Crystal, Space group, Case, experimental value, Method, Remark, Result
CuGaI4, I-4, "+2.25% biaxial strain in the (001) plane, other dimensions held", -, PBEsol, -, hole effective mass (harmonic mean over directions) 0.801 m₀; strain energy Es 1.413 meV per atom; mean biaxial stress (tension positive) 0.294 GPa
SiGe3, P3m1, -, -, GFN1-xTB (tight binding), without LO-TO splitting, highest-frequency Γ mode without LO–TO splitting 324 cm⁻¹
HfZr3Ti2N6, Amm2, "+3% biaxial strain in the (001) plane, other dimensions held", -, r2SCAN, -, ⟨dNN⟩ 2.184 Å; d_min(N–first shell) 2.128 Å; d_max from N to its first coordination shell 2.373 Å
Cd2HgF6, P-3m1, +3% biaxial strain in the (0001) plane, -, GW (G0W0@PBE), -, "calculated direct gap Eg,dir 4.108 eV"
Re2MoO9, P4/mmm, +1.5% biaxial strain in the (110) plane, -, LDA, -, mean atomic volume 13.5 Å3/atom
Li2GeO3, Cmc21, -0.8% biaxial strain in the (001) plane, unstrained Li2GeO3 (Cmc21): volume = 10.66 Å³/atom (diffraction), rigid-ion Morse (force field), -, mean atomic volume 10.9 Å3/atom
WMo3Te8, P-6m2, +2% uniaxial strain along [1-100], -, HSE06@PBE, -, "calculated direct gap Eg,dir 1.303 eV"
C, Fd-3m, -, "electronic permittivity = 5.5 (diamond, table mostly at 300 K), refractive index = 2.42 (diamond, visible light); C (graphite, P63/mmc): size of the birefringence = 0.5 (single crystal)", r2SCAN+D3(BJ)-ATM, -, average high-frequency dielectric constant 5.779; isotropically averaged refractive index n(λ → ∞) 2.404; Δn (ne − no) 0.000
SnSi3, P3m1, -, -, r2SCAN, without LO-TO splitting, highest-frequency Γ mode without LO–TO splitting 467 cm⁻¹
NiN2O6, Pa-3, -, -, PBEsol, -, largest local spin magnetic moment μ_spin 1.567 μ_B
CaPbF4, R-3m, -, -, WC, -, heat of formation -3.37 eV per atom
AlPbO2, P63/mmc, -, -, TPSS, -, DOS within ~0.2 eV of EF 0.255 states/eV per atom
TaMoCo4Ni2, Amm2, +1.6% biaxial strain in the (010) plane, -, PBE, -, calculated E_gap 0.00 eV
CaMg2As2, P-3m1, +0.8% biaxial strain in the (0001) plane, -, HSE06@PBE, -, calculated E_gap 1.86 eV
LiNiAl2, Fm-3m, -, -, optB88-vdW, -, DOS within ~0.2 eV of EF 0.248 states/eV per atom; mean Fermi speed 9.420 10⁵ m/s
MgHgS2, P4/mmm, -, -, PBEsol, -, mean atomic volume 19.2 Å3/atom
NbInBi, Cc, -, -, PBE, -, D_calc 9.565 g/cm^3; ⟨dNN⟩ 2.909 Å; lattice parameter a 5.833 Å; length of lattice vector b 10.05 Å; unit-cell parameter c 10.23 Å; interaxial angle β in the conventional cell 105.3 deg
hcp Ni, P63/mmc, -, -, PBEsol, -, lowest Γ-point phonon frequency excluding acoustic modes (imaginary reported as negative) 142.1 cm⁻¹
WMo2S6, -, "sheet, +3.6% biaxial strain in its plane", -, HSE06, -, calculated E_gap 1.31 eV
L10 PdFe, -, -, -, PBE, without LO-TO splitting, highest-frequency Γ mode without LO–TO splitting 234 cm⁻¹
HfTiSe4, P-3m1, -, -, LDA, -, DOS within ~0.2 eV of EF 0.218 states/eV per atom
In4GaAlP6, Cm, +3% uniaxial strain along [100], -, PBE, -, mean atomic volume 24.9 Å3/atom
SrBaZr2O6, Amm2, -, -, rigid-ion Morse (force field), doubtful, mean atomic volume 14.6 Å3/atom
ScPb2TaO6, Amm2, "+2% biaxial strain in the (001) plane, other dimensions held", -, r2SCAN, -, strain energy Es 10.51 meV per atom; mean biaxial stress (tension positive) 5.779 GPa
wurtzite ZnTe, P63mc, -, "ZnTe (P63mc): band gap = 2.3 eV (nanostructure, micro-photoluminescence of single nanowires at room temperature)", GW (G0W0@PBE), -, "calculated direct gap Eg,dir 1.973 eV"
C15 ZrV2, Fd-3m, -, -, PBEsol, -, DOS within ~0.2 eV of EF 2.065 states/eV per atom
Pb5S3Se2, R-3m, +4.5% biaxial strain in the (0001) plane, -, PBEsol, -, calculated E_gap 0.00 eV
Sr4Bi3, I-43d, -, volume = 36.81 Å³/atom (diffraction), PBE, -, mean atomic volume 38.0 Å3/atom
alpha-Hg2MoO4, -, +1.6% uniaxial strain along [001], -, rev-vdW-DF2, -, me* 0.55 m₀
Au2ZnSnS4, I-4, -, -, vdW-DF-cx, -, heat of formation -0.31 eV per atom
HfSi5C5Sn, P3m1, -, -, SevenNet-l3i5 (machine-learned potential), without LO-TO splitting, highest-frequency Γ mode without LO–TO splitting 877 cm⁻¹
C2Si3, C2/m, -, -, TPSS, doubtful: it includes the strain energy of another functional's geometry, heat of formation 0.26 eV per atom